| Formula | Symmetry | Method | Cell volume per atom [Å^3/atom] | measured |
|---|---|---|---|---|
| cubic NaIrSnH6 | F-43m, cubic | r²SCAN | 11 | - |
| rhombohedral aluminium triiodide | R-3, rhombohedral | HSE06+D3 | 33 | AlI3 (P21/c): volume 41.17 Å³/atom (diffraction) |
| hexagonal La6IrIn2 | P-62m, hexagonal | r²SCAN | 32 | - |
| Cd3SnSe5 | P1 | r2SCAN+rVV10 | 28 | - |